{"formula": "YNaOS", "sg": "P3m1", "case": "(11-20) surface, 8.5 Å film", "xc": "HSE06@PBE", "calculated smallest direct gap [eV]": 4.090}
{"formula": "PbSn3O4", "sg": "#25", "xc": "HSE06@PBE", "calculated smallest direct gap [eV]": 2.474}
{"formula": "BiSbTe3", "sg": "#12", "case": "two-dimensional structure, layer count 1", "xc": "r2SCAN+rVV10", "calculated smallest direct gap [eV]": 1.153}
{"formula": "CdAs", "sg": "Pbca", "xc": "PBE+D3", "calculated smallest direct gap [eV]": 0.384}
{"formula": "PtSnMoSe6", "sg": "#146", "case": "two-dimensional structure, 2 layers thick", "xc": "HSEsol", "remark": "doubtful: the cells may differ in a second way, such as a distortion that only some of them made, so their differences needn't come from the stated change", "calculated smallest direct gap [eV]": 0.662}
{"formula": "NaGaTe2 (101)", "sg": "#140", "case": "film 13.0 angstroms in thickness", "xc": "HSE06@PBE", "calculated smallest direct gap [eV]": 1.528}
{"formula": "HfPtS2Se2", "sg": "Imm2", "case": "(110) surface, 10.6 Å film", "xc": "HSE06+D3(BJ)-ATM", "calculated smallest direct gap [eV]": 0.985}
{"formula": "BaHgO2", "sg": "R-3m", "case": "(11-20) surface, 8.4 Å film", "xc": "PBE0@PBE", "calculated smallest direct gap [eV]": 4.622}
{"formula": "HfSiC2", "sg": "#156", "xc": "GLLB-SC", "calculated smallest direct gap [eV]": 2.452}
{"formula": "NaLiNb2Br12", "sg": "#7", "xc": "HSE06@PBE", "calculated smallest direct gap [eV]": 2.832}
{"formula": "InGaZnO4", "sg": "#160", "xc": "DFT-HSE06", "calculated smallest direct gap [eV]": 3.099, "expt.": "InGaZnO4 (R-3m): band gap = 3.27 eV (powder, optical gap)"}
{"formula": "ZnSiS3 (010)", "sg": "#9", "case": "film 22.2 angstroms in thickness", "xc": "HSE06@PBE", "calculated smallest direct gap [eV]": 3.135}